Computed values

monoclinic W2SiGe3 (space group C2, No. 5) | DFT-PBEsol | calculated band gap: 0.0 eV
orthorhombic AlGa3AsSb3 (space group Pmm2, No. 25) | PBE0 | calculated band gap: 1.4 eV
rhombohedral zirconium sulfide (ZrS2) (space group R-3m, No. 166) | mTASK | calculated band gap: 1.8 eV [experiment: ZrS2 (phase not stated): band gap 1.68 eV (single crystal, 298 K, indirect, E perpendicular to c, optical transmission)]
Y2O3 (space group P63/mmc) | DFT-PBEsol | calculated band gap: 3.3 eV [experiment: Y2O3 (Ia-3): optical gap 5.61 eV (polycrystal, Tauc analysis of the UV absorption edge)]